Compound  Space group  Case  lab value  Method  Remark  Result
Ba3SrTa2O9  P-3m1  Cs_Ba defect (12-fold site), 11.1% Cs-doped  -  r2SCANh  doubtful: the k-mesh, or the interpolation on it, may be too coarse  computed widest gap near the Fermi level 4.195 eV; computed gap between filled and empty levels 0.191 eV
Ga5Al3N8  Pm  -  -  SCAN0  -  computed widest gap near the Fermi level 4.859 eV; computed gap between filled and empty levels 4.859 eV
Ga2Al3P5  I-4m2  neutral O_i defect, cell size N_atoms = 50  -  r2SCAN meta-GGA  doubtful: the cell isn't fully relaxed  computed widest gap near the Fermi level 1.934 eV; computed gap between filled and empty levels 1.934 eV
FeTeSe  P2/m  neutral He_i defect, cell size N_atoms = 24  -  r2SCAN0  -  computed widest gap near the Fermi level 1.115 eV; computed gap between filled and empty levels 1.115 eV
Hg2SiS4  I-4  Ga_Hg defect (site 2 of 2), on 1 of 10 sublattice sites  -  HSE06 hybrid DFT  -  computed widest gap near the Fermi level 2.188 eV; computed gap between filled and empty levels 0.000 eV
PtN2  Pa-3  -  -  BEEF-vdW  -  computed widest gap near the Fermi level 1.157 eV; computed gap between filled and empty levels 1.157 eV
BaLa2Te4  Cmcm  -  -  HSE06 hybrid DFT  -  computed widest gap near the Fermi level 1.369 eV; computed gap between filled and empty levels 1.369 eV
delafossite AgAlO2  R-3m  Cr_Ag defect, 25% Cr-doped  undoped AgAlO2 (3-layer polytype, R-3m): band gap 3.2 eV (powder, diffuse reflectance)  HSE06 hybrid DFT  -  computed widest gap near the Fermi level 0.607 eV; computed gap between filled and empty levels 0.607 eV; net spin moment of the cell 5 μB; largest spin moment on one atom 4.009 μB
Ca2NCl  P6_3/mmc  -  -  DFT-LDA  -  computed widest gap near the Fermi level 2.470 eV; computed gap between filled and empty levels 2.470 eV
InGa4Al3Se8  P3m1  -  -  HISS  -  computed widest gap near the Fermi level 1.989 eV; computed gap between filled and empty levels 1.989 eV
Y3CuSnS7  P6_3  Bi_S defect (site 1 of 3), on 1 of 14 sublattice sites  -  r2SCAN+D3(BJ)-ATM  -  computed widest gap near the Fermi level 0.786 eV; computed gap between filled and empty levels 0.000 eV
Al4CN2O  I-42m  -  -  HSE06 hybrid DFT  -  computed widest gap near the Fermi level 3.009 eV; computed gap between filled and empty levels 3.009 eV
K3Nb2BiO9  P-3m1  -  -  TASK  -  computed widest gap near the Fermi level 1.754 eV; computed gap between filled and empty levels 1.754 eV
Cd3Hg2Se5  Cm  In_Cd defect (site 2 of 2), on 1 of 9 sublattice sites  -  HSE06 hybrid DFT  -  computed widest gap near the Fermi level 0.595 eV; computed gap between filled and empty levels 0.000 eV
tetradymite-type Sb2SeTe2  R-3m  P substituting for Te, 1 in 14  undoped Sb2SeTe2 (R-3m): band gap 0.34 eV (296 K, optical transmission)  r2SCAN+D3(BJ)-ATM  -  computed widest gap near the Fermi level 0.314 eV; computed gap between filled and empty levels 0.000 eV
Hg6SeTe5  Pm  neutral V_Te defect (site 2 of 5), cell size N_atoms = 24  -  r2SCANh  -  computed widest gap near the Fermi level 0.566 eV; computed gap between filled and empty levels 0.566 eV